Simulation summary

formula  symmetry  system  method  remark  result  expt.
monoclinic CrMo2Ta3N6  C2/m, No. 12  (001)-plane biaxial strain: -2.25%  r²SCAN  -  electronic DOS in a window of about ±0.4 eV centered on the Fermi energy 0.336 states/eV per atom  -
FeSi-type RuSi  P213  -2.25% biaxial strain in the (001) plane, other dimensions held  HSE  doubtful: the step to a band edge, which was taken from another method's bands, may not hold here  calculated minimum direct energy gap 0.849 eV  unstrained RuSi (P213): band gap 0.26 eV (electrical transport)
cubic perovskite TiSrO3  -  uniaxially strained by +1.5% along [001], zero transverse strain  PBEsol+U  -  calculated minimum direct energy gap 2.439 eV  unstrained TiSrO3 (perovskite, Pm-3m): smallest direct gap 3.75 eV (ellipsometry)
Ba2Zr2Ti3O12  R-3  -  GGA-PBEsol  -  electron effective mass 2.37 m0  -
monoclinic Zr3Ge2SiN8  Pm, No. 6  -  mBJ  doubtful  hole conductivity effective mass (directional harmonic mean) 1.788 m0  -
tetragonal HgAgNaO2  I4mm, No. 107  -  MACE-MPA-0 (machine-learned potential)  -  bulk modulus 50 GPa  -
cubic S  Pm-3m, No. 221  -  r²SCAN  -  bulk modulus 93 GPa  S (orthorhombic, Fddd): bulk modulus 7.7 GPa
monoclinic PdIr3GeSi3  Pm, No. 6  -  PET-OMat-S (machine-learned potential)  without LO-TO splitting  maximum zone-center phonon frequency (no LO-TO splitting) 396 cm-1  -
cubic SnCs4S4  P-43m, No. 215  -  DFT-LDA  without LO-TO splitting  maximum zone-center phonon frequency (no LO-TO splitting) 331 cm-1  -
trigonal In3Sc2YN6  P3m1, No. 156  (0001)-plane biaxial strain: +2%  GGA-PBEsol  -  V/N 12.7 Å^3/atom  -
orthorhombic Mo3C  Pnma, No. 62  -  r²SCAN  -  calculated band gap 0.00 eV  -
trigonal ZnCd3Se4  P3m1, No. 156  (0001)-plane biaxial strain: -2.25%  GGA-PBE  -  electron effective mass 0.07 m0  -
trigonal AlGaNP  P3m1, No. 156  (10-10)-plane biaxial strain: -3%  DFT-LDA  -  V/N 14.7 Å^3/atom  -
In6Se5S  -  two-dimensional structure  DFT-LDA  -  ionisation energy 6.17 eV  -
CoPt2Fe  P4/mmm  on the lattice of CoNi2Fe  DFT-LDA  -  DOS at EF 1.260 states/eV per atom; ⟨vF⟩ 3.190 10⁵ m/s; spin polarization ratio near the Fermi energy 0.22 %; maximum atom-resolved spin moment 2.200 μB  -
monoclinic MoW2Nb  Pm, No. 6  +0.75% uniaxial deformation along [100]  GGA-PBEsol  -  electronic DOS in a window of about ±0.2 eV centered on the Fermi energy 0.423 states/eV per atom; ⟨vF⟩ 7.502 10⁵ m/s  -
rhombohedral Al3FeB6O15  R3, No. 146  -  r²SCAN  -  net spin moment 0.20 Bohr magnetons per atom  -
rhombohedral CoMnV2As2  R3m, No. 160  (11-20)-plane biaxial strain: -1.5%  GGA-PBE  -  total energy per atom referenced to zero strain 6.458 meV per atom; ⟨σ∥⟩ (tension positive) -5.051 GPa  -
monoclinic GeSi2O6  C2, No. 5  (001)-plane biaxial strain: +2%  PET-MAD-S 1.6 (machine-learned potential)  -  total energy per atom referenced to zero strain 2.619 meV per atom; ⟨σ∥⟩ (tension positive) 1.593 GPa  -
trigonal Mo3Nb2HfN6  P3m1, No. 156  -  PET-MAD-S 1.6 (machine-learned potential)  -  bulk modulus 295 GPa  -
monoclinic AlGa2YN4  Pm, No. 6  -  GGA-PBEsol  -  crystallographic density Dx 5.132 g/cm³; mean distance to the closest neighbouring atom 1.941 Å; lattice parameter a 5.252 Å; b 3.305 Å; c-axis lattice parameter 5.805 Å; angle between the a and c axes of the conventional cell 90.17 °  -
rutile-type CoF2  -  (001)-plane biaxial strain: -4.5%  rSCAN  -  calculated band gap 1.39 eV  -
rhombohedral Ag6YLu  R-3m, No. 166  -  r²SCAN  -  electronic DOS in a window of about ±0.2 eV centered on the Fermi energy 0.532 states/eV per atom  -
A15 Ti3Ir  Pm-3n  -2.4% uniaxial strain along [111]  GGA-PBE  -  electronic DOS in a window of about ±0.2 eV centered on the Fermi energy 1.296 states/eV per atom; total energy per atom referenced to zero strain -0.418 meV per atom; uniaxial stress σ (positive in tension) -0.905 GPa  -
rhombohedral CuAl  R-3m, No. 166  -  GGA-PBE  -  V/N 14.0 Å^3/atom  CuAl (C2/m): volume 14.03 Å³/atom (diffraction)
trigonal GaCuO2  P3m1, No. 156  -  r²SCAN+D3(BJ)  -  calculated band gap 0.00 eV  GaCuO2 (phase not stated): optical gap 3.6 eV (direct absorption edge, at F and L points)
C54-TiSi2  -  pressurized to 6 GPa  MS2  -  electronic DOS in a window of about ±0.2 eV centered on the Fermi energy 0.336 states/eV per atom  -
SiO2  P6222  +1.5% biaxial strain in the (0001) plane  PBE0@PBE  -  calculated minimum direct energy gap 8.438 eV  unstrained SiO2 (P42/mnm): optical gap 8.75 eV (single crystal, 290 K, optical absorption threshold)
orthorhombic Ti2TaHfSi4  Pmmm, No. 47  pressurized to 12 GPa  DFT-LDA  -  electronic DOS in a window of about ±0.2 eV centered on the Fermi energy 0.509 states/eV per atom  -
rhombohedral Zn2Cd2MgO5  R3m, No. 160  -  PBE+D3(BJ)  doubtful; without LO-TO splitting  maximum zone-center phonon frequency (no LO-TO splitting) 571 cm-1  -
trigonal ZnHgSTe  P3m1, No. 156  -  PBE+D3(BJ)  doubtful: it includes the strain energy of another functional's geometry  formation energy from the elements -0.26 eV/atom  -
tetragonal Na3Cl2Br  I4/mmm, No. 139  (110) plane strained biaxially by +3%, remaining dimensions unchanged  GGA-PBEsol  -  mean distance to the closest neighbouring atom 2.838 Å; d_min(Br–first shell) 2.859 Å; longest Br–neighbour distance in the first coordination sphere 3.018 Å  -